Calculated properties

1. Zr2PtNi in Amm2: LDA+SOC calculated bandgap 0.0 eV
2. monoclinic W₃MoO₁₂ in Cm, at 5 GPa: LDA calculated bandgap 1.0 eV
3. orthorhombic Si₅Ge₂CSn₂ in Imm2, at 6 GPa: LDA calculated bandgap 0.0 eV
4. hexagonal MgS in P6₃mc: HSE06@PBE calculated bandgap 4.5 eV
5. alpha-SrMnO₃ in P6₃/mmc, -3% biaxial strain in the (0001) plane: GGA-PBE (remark: not the ground state) calculated bandgap 0.5 eV; vs measured: SrMnO3 (4H hexagonal perovskite, P63/mmc): band gap = 2.5 eV (film, UV-Vis transmission)
6. HfSeTe, 2D form, +1.2% biaxial strain in its plane: r²SCAN calculated bandgap 0.5 eV
7. tetragonal La₂ScAlO₆ in P4/mmm: HSE03 calculated bandgap 4.1 eV
8. anti-Ruddlesden-Popper Sr4Sb2O in I4/mmm, +4.5% shear strain between [100] and [001]: vdW-DF2 calculated bandgap 1.2 eV
9. rhombohedral Ga₃Al₂Sb₃Bi₂ in R3m, +2% biaxial strain in the (0001) plane: GGA-PBEsol calculated bandgap 0.0 eV
10. cubic PbZrO₃: PW91 calculated bandgap 2.4 eV
11. spinel MgIn₂O₄ in Fd3̄m: AM05 calculated bandgap 1.9 eV
12. hexagonal ZrMoS₄ in P6̄m2, on the lattice of TiMoS4: PBE+D3(BJ) calculated bandgap 0.0 eV
13. TiBr₃, 2D form, +0.75% biaxial strain in its plane: GGA-PBEsol calculated bandgap 0.0 eV
14. GeSe, sheet: HSE03 calculated bandgap 1.2 eV
15. Ta₂PdSe₆, 2D form, -1.6% uniaxial strain in its plane, at right angles to a shortest lattice vector: GGA-PBEsol calculated bandgap 0.0 eV
16. CaF2-type CoSi₂, at 6 GPa: LAK calculated bandgap 0.0 eV
17. orthorhombic HfNbGe₄ in F222: GGA-PBE calculated bandgap 0.0 eV
18. tetragonal PbSnF₂Br₂ in P4mm: r²SCAN calculated bandgap 2.4 eV
19. AlGaO3 in R-3: HSE06@PBE calculated bandgap 5.9 eV; vs measured: AlGaO3 (alloy, R-3c): band gap = 6.45 eV (film, XPS energy-loss onset)
20. Zn6S5Se in P-4m2, +4.5% uniaxial strain along [110]: HSE06@PBE calculated bandgap 3.0 eV
21. tetragonal Pb₂ScBiO₆ in P4/mmm: LDA calculated bandgap 0.0 eV
22. tetragonal HgZn₃S₄ in P4̄m2: GGA-PBE calculated bandgap 1.2 eV
23. K2CuBiI6 in Fm-3m: SCAN calculated bandgap 0.2 eV
24. tetragonal TiO₂ in P4₂/nmc: GW (G₀W₀@PBE) calculated bandgap 3.8 eV; vs measured: TiO2 (phase not stated): band gap = 3.03 eV (0 K)
25. paraelectric LiNbO3 in R-3c: MS2 calculated bandgap 2.6 eV; vs measured: LiNbO3 (R3c): optical gap = 3.8 eV (optical absorption)
26. tetragonal PbTiO3 in P4mm, at 8 GPa: LDA calculated bandgap 1.4 eV
27. orthorhombic PbCl₂: GLLB-SC calculated bandgap 6.3 eV; vs measured: band gap = 4.86 eV (orthorhombic, 5 K, from n=1 and n=2 excitons, assumed hydrogenic, exciton series)
28. Ba4SnZr5O15 in Cmmm: r²SCAN+rVV10 calculated bandgap 3.5 eV
29. Ba2ZnBiSb in Ima2, -1.2% biaxial strain in the (100) plane: LDA calculated bandgap 0.2 eV
30. SnPbSeTe, 2D form: HSE06@PBE calculated bandgap 0.9 eV
31. hexagonal HgS in P6₃mc, at 12 GPa: HSEsol calculated bandgap 0.6 eV; vs measured: HgS (α (cinnabar, hexagonal), P3121) at ambient pressure: band gap = 2.0 eV
32. GaAl4BN6 in Cm, at 9 GPa: HSE06@PBE calculated bandgap 5.1 eV